Simulation summary

triclinic Li₂Mn₃O₇ (P-1) | r²SCAN | shear modulus μ 54 GPa | elastic modulus 138 GPa
trigonal Sr₂SeCl₂ (P-3m1) | r²SCAN | calculated bandgap 4.00 eV
monoclinic NaGaSi₂O₆ (C2/c) | r²SCAN | B_0 129 GPa [expt.: bulk modulus 122 GPa (clinopyroxene, 300 K)]
orthorhombic Na₂BO₂(OH) (Pnma) | r²SCAN | volumetric mass density 2.41 g/cm³ | energy above the convex hull of competing phases -18 meV per atom | cohesive energy E_c 4.78 eV atom⁻¹
hexagonal LaCo₄B(11-22) (P6/mmm) | r²SCAN | work function 3.36 eV
tetragonal RaPd₂P₄ (I4/mmm) | r²SCAN | B_0 94 GPa
tetragonal K₂CdZnF₆ (P4/mmm) | HSE06 | calculated smallest direct band-gap energy E_g,dir 5.53 eV | calculated E_g^SOC 5.51 eV
cubic Y₁₂Ni₆Pb (Im-3) | PBEsol | shear modulus μ 27 GPa | elastic modulus 72 GPa
tetragonal AgHg₂GaSe₄(101) (I-42m) | r²SCAN (remark: perhaps lowered by a distortion) | E_surf 0.23 J/m²
hexagonal MnNiGa (P63/mmc) | r²SCAN | shear modulus μ 67 GPa | elastic modulus 174 GPa
trigonal Mg₂Rh₃Bi (P-3m1) | r²SCAN | ΔH_f -0.43 eV atom⁻¹
β-MnB | r²SCAN | highest magnetic moment on any atom 2.15 μB | magnetisation μ_0M 1.46 T | Fermi-level spin polarization magnitude 27 % | energy of the lowest non-ferromagnetic order relative to the ferromagnetic state 114 meV per magnetic atom [expt.: saturation moment per atom 0.96 μB (0 K)]
orthorhombic In₂S₃ (Imm2) | r2SCAN+rVV10 | calculated bandgap 1.19 eV [expt.: In2S3 (β, I41/amd): band gap 2.1 eV (indirect)]
orthorhombic Fe₆GeB₂(110) (Immm), alt. termination | r²SCAN | E_surf 2.01 J/m²
tetragonal MgBeSi₂N₄ (I-4) | AFQMC on the volume (with the RPA's size correction) | B_0 (AFQMC) 201 GPa | V_0 (AFQMC) 9.50 A^3/atom | relative AFQMC correction to the equilibrium volume 0.5 %
orthorhombic Co₃Ga₂Sb₂ (Immm) | PBEsol+DMFT at 600 K with a fixed double counting | magnetic-ion contribution to the states at the poorer edge of the DMFT gap (0 if there is no gap or a wide band sets it) 0.00 % | DMFT average long-lived local moment per Co atom 0.26 μB
tetragonal BaGdCuO₂(BO₃) (P4bm) | r²SCAN (remark: the magnetic order is undecided) | magnetic moment 0.00 μB/atom
orthorhombic MgTiVO₄ (Imma) | r2SCAN+U | shear modulus μ 72 GPa | elastic modulus 191 GPa
tetragonal Zn₂SiTe₄ (I-42m) | G0W0@r2SCAN (with r2SCAN's spin-orbit coupling added) | calculated lowest direct G₀W₀ quasiparticle gap including SOC 2.61 eV | calculated G₀W₀+SOC gap difference E_g(direct) − E_g(fundamental) 0.53 eV
Y4BiTe3 (I4/mmm) | r2SCAN+rVV10 | magnetic moment 0.00 μB/atom
orthorhombic MgGeN₂ (Pna2₁) | r²SCAN | shear modulus μ 92 GPa | elastic modulus 232 GPa
anti-rutile Ti₂N | derived from r2SCAN and from the RPA on formation and cohesion (on r2SCAN's orbitals) | discrepancy in energy of formation between the random-phase approximation and the exchange-correlation functional 0.148 eV atom⁻¹
cubic PtSbS (P2₁3) | r²SCAN | B_0 109 GPa
cubic Y₃Ni₆In₂ (Im-3m) | r²SCAN | mean atomic volume 17.2 A^3/atom